Calculated properties

According to WC, Be$_{2}$Zn$_{3}$S$_{3}$Se$_{2}$ [R3m, rhombohedral] (remark: doubtful) has a G$_{Hill}$ of 37.69 GPa, a VRH Young's modulus of 97.10 GPa, a c$_{11}$ of 122.8 GPa, a c$_{12}$ of 50.49 GPa, a c$_{13}$ of 45.02 GPa and a c$_{33}$ of 165.3 GPa.

At the GGA-PBEsol level, NaAgHgO$_{2}$ [I4mm, tetragonal] (5 GPa) (remark: doubtful) shows a minimum first-shell coordination distance d$_{min}$ of Hg of 1.994 angstrom and a distance from Hg to its farthest first-shell neighbor of 2.045 angstrom.

At the DFT-LDA level, Cd$_{3}$Sc$_{2}$SiO$_{8}$ [Cm, monoclinic] shows an E$_{form}$ of -2.4 eV atom⁻¹.

According to r²SCAN, CuNbO$_{3}$ [R$\bar{3}$, rhombohedral] has a calculated energy band gap of 1.3 eV. As measured, CuNbO3 (C2/m) has a band gap of 1.89 eV (powder, diffuse reflectance).

According to r²SCAN, diamond (C) (remark: without LO-TO splitting) has an ω$_{max}$(Γ) of 1323 cm-1. Measurements on C (Fd-3m) find a highest zone-centre phonon of 1332 cm⁻¹ (diamond, single crystal, Raman).

According to r²SCAN0, La$_{2}$PbSnO$_{6}$ [R$\bar{3}$, rhombohedral] (at the lattice parameters of La$_{2}$PbTiO$_{6}$) has a calculated energy band gap of 3.7 eV.

According to GGA-PBE, PbSb2O6 [P-31m] (+1% biaxial strain in the (11-20) plane) has an energy difference ΔE with respect to the unstrained lattice of 1.209 meV/atom and a direction-averaged in-plane stress σ$_{ip}$ (positive for tension) of 1.427 GPa.

According to GGA-PBEsol, K$_{2}$MgH$_{4}$ [I4/mmm, tetragonal] ((001) plane strained biaxially by +2.4%) has an a-axis lattice constant of 4.087 angstrom, a lattice parameter c of 13.25 angstrom, a volumetric mass density of 1.598 g cm⁻³, an average nearest-neighbor distance of 2.219 angstrom, a minimum first-shell coordination distance d$_{min}$ of H of 1.981 angstrom and a distance from H to its farthest first-shell neighbor of 2.044 angstrom. In the lab, unstrained K2MgH4 (I4/mmm) shows a = 4.036, c = 13.592 Å (diffraction).

At the TPSS level, SnSc$_{2}$Se$_{4}$ [I$\bar{4}$m2, tetragonal] (remark: doubtful: it includes the strain energy of another functional's geometry) shows an E$_{form}$ of -1.3 eV atom⁻¹.

At the GGA-PBE level, Pt$_{2}$NCl [P$\bar{4}$m2, tetragonal] ((001) plane strained biaxially by -1.6%) shows a volume per atom of 15 Å^3/atom.

At the TPSS level, In$_{5}$GaPAs$_{5}$ [P3m1, trigonal] ((0001) plane strained biaxially by +0.75%) shows a calculated energy band gap of 0.0 eV.

At the GGA-PBEsol level, ilmenite-type MgGeO3 [R-3] (at 6 GPa) shows a volume per atom of 9 Å^3/atom. In experiments on MgGeO3 (R-3) at ambient pressure, the volume is 9.67 Å³/atom (diffraction).

According to DFT-LDA, Ag$_{2}$PdH$_{4}$ [I4/mmm, tetragonal] has a volume per atom of 10 Å^3/atom.

According to RPBE, Ba$_{2}$LaNbO$_{6}$ [C2/m, monoclinic] has an E$_{form}$ of -3.0 eV atom⁻¹.

At the GGA-PBE level, WSe$_{3}$ [P4/nmm, tetragonal] shows a volumetric mass density of 4.567 g cm⁻³, an average nearest-neighbor distance of 2.360 angstrom, an a-axis lattice constant of 6.704 angstrom, a lattice parameter c of 6.807 angstrom and an average distance from the Se site to its first coordination shell of 2.416 angstrom.

According to GGA-PBE, Ni$_{3}$Cu$_{5}$ [Cm, monoclinic] has a calculated energy band gap of 0.0 eV.

According to SevenNet-0 (machine-learned potential), KYTi2O6 [Amm2] has an E$_{form}$ of -3.0 eV atom⁻¹.

At the GGA-PBE level, CuCoS2 [P-6m2] shows an E$_{form}$ of -0.1 eV atom⁻¹.

According to PET-OMat-S (machine-learned potential), ZnTe [P6$_{3}$/mmc, hexagonal] has an E$_{form}$ of -0.2 eV atom⁻¹. In the lab, ZnTe (F-43m) shows a formation enthalpy of -28.1 kcal/mol, or -0.609 eV/atom (298 K).

According to HSE06@PBE, MgCd$_{2}$ZnTe$_{4}$ [Cm, monoclinic] (uniaxial [001] strain of +0.5%) has a calculated lowest direct bandgap of 1.722 eV.

At the SCAN level, Si$_{2}$CGe [P$\bar{4}$m2, tetragonal] ((001) plane strained biaxially by -1%) shows a density of states within about 0.2 eV of the Fermi energy of 0.195 states/eV per atom.

According to GGA-PBEsol, rock-salt TiN [Fm-3m] (+0.8% biaxial strain in the (111) plane) has a volume per atom of 9 Å^3/atom. In experiments on unstrained TiN (Fm-3m), the volume is 9.51 Å³/atom (diffraction).

According to MS2, SnSiO4 [Cmmm] (remark: doubtful: it includes the strain energy of another functional's geometry) has an E$_{form}$ of -2.1 eV atom⁻¹.

According to PBE+D3(BJ), W$_{2}$MoReS$_{8}$ [Pmm2, orthorhombic] has an a-axis lattice constant of 3.138 angstrom, a cell length b of 12.11 angstrom, a lattice parameter c of 5.461 angstrom, a volumetric mass density of 7.253 g cm⁻³, an average nearest-neighbor distance of 2.395 angstrom and a minimum first-shell coordination distance d$_{min}$ of Re of 2.367 angstrom.

According to GGA-PBEsol, C49 TiSi2 [Cmcm] (-0.75% biaxial strain in the (001) plane) has an energy difference ΔE with respect to the unstrained lattice of 1.498 meV/atom and a direction-averaged in-plane stress σ$_{ip}$ (positive for tension) of -2.076 GPa.

At the DFT-LDA level, W2Mo2Se5Te3 [P3m1] shows a calculated energy band gap of 0.3 eV.

At the r²SCAN level, Ni$_{3}$As [P6$_{3}$/mmc, hexagonal] shows an E$_{form}$ of -0.1 eV atom⁻¹.

At the HSE06@PBE level, alpha-Ga$_{2}$O$_{3}$ [R$\bar{3}$c, rhombohedral] ((0001) plane strained biaxially by +2.4%) shows a calculated lowest direct bandgap of 4.083 eV. Experimentally, unstrained Ga2O3 (corundum, R-3c) has a smallest direct gap of 5.32 eV.

At the DFT-LDA level, ScAlO$_{3}$ [R3c, rhombohedral] (remark: doubtful) shows an electron effective mass m* of 2.69 m0.

At the GGA-PBE level, Ga$_{2}$NP [P3m1, trigonal] shows an E$_{form}$ of -0.2 eV atom⁻¹.

According to SevenNet-0 (machine-learned potential), AgCrO$_{2}$ [C2/m, monoclinic] has a volume per atom of 13 Å^3/atom. In the lab, AgCrO2 (R-3m) shows a volume of 11.90 Å³/atom (diffraction).

According to PBE0@PBE, Mg$_{2}$ZnO$_{3}$ [I4/mmm, tetragonal] ((001)-plane biaxial strain: +1.6%, cell clamped out of plane) has a calculated lowest direct bandgap of 5.496 eV.